Relaxed structures from a DFT study of cubic BN (F-43m) with Ge on 6.25% of the N sites (5.3×10²¹ cm⁻³); periodic array of neutral dopants, at the undoped r2SCAN lattice

They can include metastable forms, forms that only their symmetry keeps from distorting, and reference structures, such as a clean host or a free molecule. Many lattices were held, and may come from another functional.

A doped cell (GeB16N15, net moment 1 μB), relaxed in r2SCAN on the undoped crystal's lattice:
{"group": "I-43m", "cell": {"a": 7.219}, "sites": [["B", "8c", 0.1463, 0.1463, 0.8537], ["B", "24g", 0.1224, 0.1224, 0.3765], ["Ge", "2a", 0, 0, 0], ["N", "6b", 0, 0, 0.5], ["N", "24g", 0.0013, 0.256, 0.744]]}
